Calculated properties

Task: estimate the MACE-MPA-0 (machine-learned potential) result for Al4Cu2CoPt (Pmm2) (remark: doubtful: it relaxed to a cell whose proportions differ from the given one's by over 8%).
Answer: mean atomic volume 13.1 Å3/atom

Task: estimate the DFT (PBEsol) result for ordered In0.4Al0.6Sb (Imm2).
Answer: mean atomic volume 31.3 Å3/atom

Task: estimate the DFT (r2SCAN) result for ordered InP0.4Sb0.6 (Imm2).
Answer: mean atomic volume 31.1 Å3/atom

Q: What does DFT (r2SCAN) give for Hf2LaNaO6 (I-42m)?
A: The mean atomic volume is 13.2 Å3/atom.

Q: What does PET-OMat-S (machine-learned potential) give for ordered CoSi0.25Ge0.75 (Im-3m)?
A: The mean atomic volume is 12.1 Å3/atom.

Q: What does SevenNet-l3i5 (machine-learned potential) give for LaLuAl2O6 (I-42m)?
A: The mean atomic volume is 10.6 Å3/atom.

Q: What does MACE-MPA-0 (machine-learned potential) give for Sn2ZrSrBa2O9 (P3m1)?
A: The mean atomic volume is 14.7 Å3/atom.

Experimentally, GaSe (P63mc) has a volume of 24.41 Å³/atom (diffraction).
Q: What does PET-OMAD-S+D3(BJ) (machine-learned potential) give for delta-gallium selenide (P6_3mc)?
A: The mean atomic volume is 22.9 Å3/atom.

Task: estimate the SevenNet-0 (machine-learned potential) result for InGaN2 (Pm).
Answer: mean atomic volume 13.8 Å3/atom

Task: estimate the DFT (r2SCAN) result for Ti2VN3 (I4/mmm).
Answer: mean atomic volume 9.3 Å3/atom

Task: estimate the DFT (PBE) result for CoFeTi2 (P4/mmm).
Answer: mean atomic volume 13.1 Å3/atom

Task: estimate the MACE-MPA-0 (machine-learned potential) result for Zn2SSe (Pmc21).
Answer: mean atomic volume 22.0 Å3/atom

Task: estimate the MACE-MPA-0 (machine-learned potential) result for zinc blende Sn0.5Ge0.5.
Answer: mean atomic volume 28.5 Å3/atom

Task: estimate the optB88-vdW result for AlInGaN3 (C2/m).
Answer: mean atomic volume 10.6 Å3/atom

Task: estimate the DFT (r2SCAN) result for WTi (Cmmm).
Answer: mean atomic volume 16.1 Å3/atom

Q: What does CHGNet 0.3.0 (machine-learned potential) give for GeSi2N4 (P2_1/m)?
A: The mean atomic volume is 11.3 Å3/atom.

Task: estimate the PET-OMat-S (machine-learned potential) result for SnCdAsP (Cc).
Answer: mean atomic volume 27.8 Å3/atom

Experimentally, Al2Fe3Si3 (P-1) has a volume of 12.54 Å³/atom (293 K, diffraction).
Task: estimate the CHGNet 0.3.0 (machine-learned potential) result for Al2Fe3Si3 (P-1).
Answer: mean atomic volume 12.3 Å3/atom

Task: estimate the DFT (r2SCAN) result for L12 AuPd3.
Answer: mean atomic volume 15.6 Å3/atom

Q: What does PET-OMAD-S (machine-learned potential) give for Li4Cl3F (Pm-3m)?
A: The mean atomic volume is 14.6 Å3/atom.

Q: What does DFT (PBEsol) give for CrB-type NiHf?
A: The mean atomic volume is 15.6 Å3/atom.

Task: estimate the DFT (r2SCAN) result for SnZrHf2O8 (I-42m).
Answer: mean atomic volume 11.2 Å3/atom

Task: estimate the MACE-MPA-0 (machine-learned potential) result for TiNbO4 (Cmmm).
Answer: mean atomic volume 11.5 Å3/atom

When Au (Fm-3m) is measured, the volume is 16.88 Å³/atom (293 K, diffraction).
Q: What does CHGNet 0.3.0 (machine-learned potential) give for Au (gold) (Fm-3m)?
A: The mean atomic volume is 18.1 Å3/atom.

Q: What does SevenNet-0+D3(BJ) (machine-learned potential) give for K4SnSiO6 (P21/m)?
A: The mean atomic volume is 15.9 Å3/atom.

Task: estimate the DFT (PBE) result for NiPdGe2 (Pmn21).
Answer: mean atomic volume 15.2 Å3/atom

In experiments on SnO2 (P42/mnm), the volume is 11.91 Å³/atom (diffraction).
Q: What does DFT (PBE) give for pyrite-type tin dioxide?
A: The mean atomic volume is 11.5 Å3/atom.

Task: estimate the DFT (PBEsol) result for Sr3BaSi4N8 (Cm).
Answer: mean atomic volume 14.0 Å3/atom

Task: estimate the DFT (PBE) result for RuNiGeSi (Pm).
Answer: mean atomic volume 13.7 Å3/atom

Q: What does DFT (PBEsol) give for AlCo2Si2 (P-3m1)?
A: The mean atomic volume is 12.0 Å3/atom.

Task: estimate the DFT (LDA) result for Ge3N4 (germanium nitride) (P31c).
Answer: mean atomic volume 12.2 Å3/atom

Task: estimate the PET-OMAD-S+D3(BJ) (machine-learned potential) result for Ca2Sr2SiGe (Pmn2_1).
Answer: mean atomic volume 27.8 Å3/atom